## Y4Al3GaO12 (P-1)
r²SCAN results
unit-cell edge length a: 5.200 angstrom
unit-cell edge length b: 5.383 angstrom
unit-cell parameter c: 7.425 angstrom
theoretical density: 5.579 g/cm^3
mean distance to the closest neighbouring atom: 1.974 angstrom

## CaZn7O12 (Im-3)
r²SCAN results
unit-cell edge length a: 7.432 angstrom
theoretical density: 5.580 g/cm^3
mean distance to the closest neighbouring atom: 1.955 angstrom
shortest Zn nearest-neighbour distance: 1.897 angstrom
largest Zn–ligand distance in the first coordination shell: 1.999 angstrom

## cubic W-Ag compound WAg (Pm-3m)
r²SCAN results
unit-cell edge length a: 3.198 angstrom
theoretical density: 14.81 g/cm^3
mean distance to the closest neighbouring atom: 2.769 angstrom
shortest W nearest-neighbour distance: 2.769 angstrom
largest W–ligand distance in the first coordination shell: 2.769 angstrom

## monoclinic ordered Ga₀.₆₂₅Al₀.₃₇₅As (Cm), at a pressure of 4 GPa
r²SCAN results
unit-cell edge length a: 26.82 angstrom
unit-cell edge length b: 3.936 angstrom
unit-cell parameter c: 6.807 angstrom
theoretical density: 4.916 g/cm^3
mean distance to the closest neighbouring atom: 2.413 angstrom
shortest As nearest-neighbour distance: 2.411 angstrom

## hexagonal krypton (P6₃/mmc), +2% [1-100] uniaxial strain
HSE06+D3 results
unit-cell edge length a: 4.346 angstrom
unit-cell parameter c: 6.978 angstrom
theoretical density: 2.471 g/cm^3
mean distance to the closest neighbouring atom: 4.261 angstrom
shortest Kr nearest-neighbour distance: 4.261 angstrom
largest Kr–ligand distance in the first coordination shell: 4.346 angstrom
measured: Kr (P63/mmc): a = 4 Å (film, 26 K); unstrained Kr (fcc, Fm-3m): density = 2.826 g/cm³ (solid)

## trigonal Zr₃SeTe₅ (P3m1)
rev-vdW-DF2 results
unit-cell edge length a: 3.904 angstrom
unit-cell parameter c: 19.77 angstrom
theoretical density: 6.305 g/cm^3
mean distance to the closest neighbouring atom: 2.857 angstrom

## α-tellurium dioxide
HSE06 results
unit-cell edge length a: 4.861 angstrom
unit-cell parameter c: 7.678 angstrom
theoretical density: 5.843 g/cm^3
largest O–ligand distance in the first coordination shell: 2.113 angstrom
measured: a = 4.79 Å (α (paratellurite), single crystal), density = 5.9 g/cm³

## Lu2Pb2O7 (Fd-3m), at 4 GPa
r²SCAN results
unit-cell edge length a: 10.50 angstrom
theoretical density: 10.06 g/cm^3
mean distance to the closest neighbouring atom: 2.177 angstrom
average distance from the Pb site to its 6 nearest neighbors: 2.140 angstrom

## CsPrCdSe3 (Cmcm), -3% biaxial strain in the (001) plane
GGA-PBEsol results
unit-cell edge length a: 4.206 angstrom
unit-cell edge length b: 15.30 angstrom
unit-cell parameter c: 11.31 angstrom
theoretical density: 5.684 g/cm^3
mean distance to the closest neighbouring atom: 2.804 angstrom
shortest Se nearest-neighbour distance: 2.592 angstrom
measured: CsPrCdSe3 (Cmcm): a = 4.356, b = 15.747, c = 11.348 Å (153 K, diffraction, on the paper's own axes); unstrained CsPrCdSe3 (orthorhombic, Cmcm): density = 5.318 g/cm³ (153 K, calculated from X-ray cell)

## tetragonal zirconium silicon sulfide (P4/nmm)
r²SCAN results
unit-cell edge length a: 3.556 angstrom
unit-cell parameter c: 8.107 angstrom
theoretical density: 4.904 g/cm^3
mean distance to the closest neighbouring atom: 2.614 angstrom
shortest Si nearest-neighbour distance: 2.514 angstrom
largest Si–ligand distance in the first coordination shell: 2.814 angstrom
measured: a = 3.544, c = 8.055 Å (tetragonal layered, powder XRD), density = 4.91 g/cm³ (tetragonal, directly measured density)

## tetragonal CaYPd₄Si₂P₂ (P4mm), +3% [110] uniaxial strain
r²SCAN results
unit-cell edge length a: 4.147 angstrom
unit-cell parameter c: 9.871 angstrom
theoretical density: 6.585 g/cm^3
mean distance to the closest neighbouring atom: 2.483 angstrom
shortest Ca nearest-neighbour distance: 3.057 angstrom
largest Ca–ligand distance in the first coordination shell: 3.250 angstrom

## orthorhombic Ir-Co-Ni compound IrCo₃Ni₂ (Amm2)
r²SCAN results
unit-cell edge length a: 4.101 angstrom
unit-cell edge length b: 2.568 angstrom
unit-cell parameter c: 12.99 angstrom
theoretical density: 11.81 g/cm^3
mean distance to the closest neighbouring atom: 2.471 angstrom

## W2Mo3Ni (Pmmm)
r²SCAN results
unit-cell edge length a: 2.587 angstrom
unit-cell edge length b: 4.141 angstrom
unit-cell parameter c: 8.504 angstrom
theoretical density: 13.02 g/cm^3
mean distance to the closest neighbouring atom: 2.587 angstrom

## TiMoS4 (P-6m2), -1% biaxial strain in the (0001) plane
r²SCAN+D3(BJ) results
unit-cell edge length a: 3.211 angstrom
unit-cell parameter c: 12.18 angstrom
theoretical density: 4.153 g/cm^3
mean distance to the closest neighbouring atom: 2.404 angstrom
shortest Mo nearest-neighbour distance: 2.409 angstrom
largest Mo–ligand distance in the first coordination shell: 2.409 angstrom

## monoclinic Mn-Fe-Pd compound Mn₂Fe₅Pd₃ (P2/m)
GGA-PBEsol results
remark: doubtful
unit-cell edge length a: 4.485 angstrom
unit-cell edge length b: 2.583 angstrom
unit-cell parameter c: 10.62 angstrom
theoretical density: 9.663 g/cm^3
mean distance to the closest neighbouring atom: 2.506 angstrom
∠(a, c) of the conventional cell: 98.20 °

## Pd3Ag2Cu2 (C2/m)
GGA-PBEsol results
unit-cell edge length a: 8.624 angstrom
unit-cell edge length b: 3.952 angstrom
unit-cell parameter c: 5.888 angstrom
theoretical density: 11.02 g/cm^3
mean distance to the closest neighbouring atom: 2.600 angstrom
∠(a, c) of the conventional cell: 95.89 °

## Al2B5N4As3 (Imm2)
r²SCAN+rVV10 results
unit-cell edge length a: 2.619 angstrom
unit-cell edge length b: 2.909 angstrom
unit-cell parameter c: 43.56 angstrom
theoretical density: 3.891 g/cm^3
mean distance to the closest neighbouring atom: 1.735 angstrom

## rhombohedral Mo-Ru-Ga compound Mo₃Ru₃Ga₂ (R3m), (0001) biaxial strain, ε = +2%
r²SCAN results
unit-cell edge length a: 4.424 angstrom
unit-cell parameter c: 20.89 angstrom
theoretical density: 10.28 g/cm^3
mean distance to the closest neighbouring atom: 2.583 angstrom
shortest Mo nearest-neighbour distance: 2.540 angstrom
largest Mo–ligand distance in the first coordination shell: 2.712 angstrom

## SrZnGa2 (Cmcm)
GGA-PBEsol results
unit-cell edge length a: 4.606 angstrom
unit-cell edge length b: 10.63 angstrom
unit-cell parameter c: 6.750 angstrom
theoretical density: 5.879 g/cm^3
mean distance to the closest neighbouring atom: 2.770 angstrom

## orthorhombic CoTeMoO₆ (P2₁2₁2)
r²SCAN+rVV10 results
remark: not the ground state
unit-cell edge length a: 5.042 angstrom
unit-cell edge length b: 5.211 angstrom
unit-cell parameter c: 8.747 angstrom
theoretical density: 5.469 g/cm^3
mean distance to the closest neighbouring atom: 1.849 angstrom
measured: a = 5.062, b = 5.243, c = 8.846 Å (298 K, diffraction, on the paper's own axes)

## In3AuAl3Ge2 (P-62m)
r²SCAN results
unit-cell edge length a: 6.982 angstrom
unit-cell parameter c: 4.259 angstrom
theoretical density: 7.090 g/cm^3
mean distance to the closest neighbouring atom: 2.741 angstrom
shortest In nearest-neighbour distance: 2.843 angstrom
largest In–ligand distance in the first coordination shell: 3.667 angstrom

## TiNi2Si6 (Immm), -1% biaxial strain in the (010) plane
r²SCAN results
unit-cell edge length a: 3.611 angstrom
unit-cell edge length b: 6.564 angstrom
unit-cell parameter c: 10.54 angstrom
theoretical density: 4.437 g/cm^3
mean distance to the closest neighbouring atom: 2.375 angstrom
shortest Si nearest-neighbour distance: 2.323 angstrom

## tetragonal ordered Zr₀.₅Ti₀.₅SnSe (P4mm), at a pressure of 1 GPa
r²SCAN results
unit-cell edge length a: 3.921 angstrom
unit-cell parameter c: 8.210 angstrom
theoretical density: 7.031 g/cm^3
mean distance to the closest neighbouring atom: 2.769 angstrom
shortest Ti nearest-neighbour distance: 2.733 angstrom
largest Ti–ligand distance in the first coordination shell: 2.975 angstrom

## monoclinic ordered Y₃Sc₀.₅Ga₀.₅N₄ (P2/m), (001) biaxial strain, ε = +1.5%
r²SCAN results
unit-cell edge length a: 5.997 angstrom
unit-cell edge length b: 3.422 angstrom
unit-cell parameter c: 11.03 angstrom
theoretical density: 5.653 g/cm^3
mean distance to the closest neighbouring atom: 2.372 angstrom
shortest Sc nearest-neighbour distance: 2.312 angstrom

## rhombohedral Ge₅Si₂ (R3m)
r²SCAN results
unit-cell edge length a: 3.960 angstrom
unit-cell parameter c: 67.86 angstrom
theoretical density: 4.533 g/cm^3
mean distance to the closest neighbouring atom: 2.412 angstrom
shortest Ge nearest-neighbour distance: 2.396 angstrom
largest Ge–ligand distance in the first coordination shell: 2.459 angstrom

## orthorhombic calcium zirconate
r²SCAN results
unit-cell edge length a: 5.780 angstrom
unit-cell edge length b: 8.022 angstrom
unit-cell parameter c: 5.589 angstrom
theoretical density: 4.596 g/cm^3
mean distance to the closest neighbouring atom: 2.147 angstrom
shortest O nearest-neighbour distance: 2.097 angstrom
measured: a = 4.02 Å (perovskite, pseudocubic cell, on the paper's own axes), density = 4.621 g/cm³ (perovskite type, X-ray cell volume)

## hexagonal Y-Ni-Zn-Al compound Y₃NiZn₂Al₃ (P-62m)
r²SCAN results
unit-cell edge length a: 6.989 angstrom
unit-cell parameter c: 4.145 angstrom
theoretical density: 5.087 g/cm^3
mean distance to the closest neighbouring atom: 2.717 angstrom

## cubic V-Mn-Mo compound V₄MnMo₃ (Im-3m)
r²SCAN results
unit-cell edge length a: 6.033 angstrom
theoretical density: 8.265 g/cm^3
mean distance to the closest neighbouring atom: 2.613 angstrom

## trigonal ordered SnTe₀.₂₅S₁.₇₅ (P3m1), (0001) biaxial strain, ε = -1.5%
r²SCAN+D3(BJ) results
unit-cell edge length a: 7.318 angstrom
unit-cell parameter c: 6.222 angstrom
theoretical density: 4.758 g/cm^3
mean distance to the closest neighbouring atom: 2.588 angstrom
shortest Te nearest-neighbour distance: 2.839 angstrom
largest Te–ligand distance in the first coordination shell: 2.839 angstrom

## monoclinic tritin tetroxide (P2₁/c)
r²SCAN+rVV10 results
unit-cell edge length a: 8.124 angstrom
unit-cell edge length b: 4.846 angstrom
unit-cell parameter c: 5.762 angstrom
theoretical density: 6.172 g/cm^3
mean distance to the closest neighbouring atom: 2.070 angstrom
∠(a, c) of the conventional cell: 94.83 °

## trigonal NbSn₄S₆Se₄ (P3m1)
r²SCAN+D3(BJ) results
unit-cell edge length a: 3.668 angstrom
unit-cell parameter c: 30.23 angstrom
theoretical density: 5.073 g/cm^3
mean distance to the closest neighbouring atom: 2.596 angstrom

## CrNi3S4 (P-43m)
GGA-PBEsol results
unit-cell edge length a: 5.127 angstrom
theoretical density: 4.389 g/cm^3
mean distance to the closest neighbouring atom: 2.161 angstrom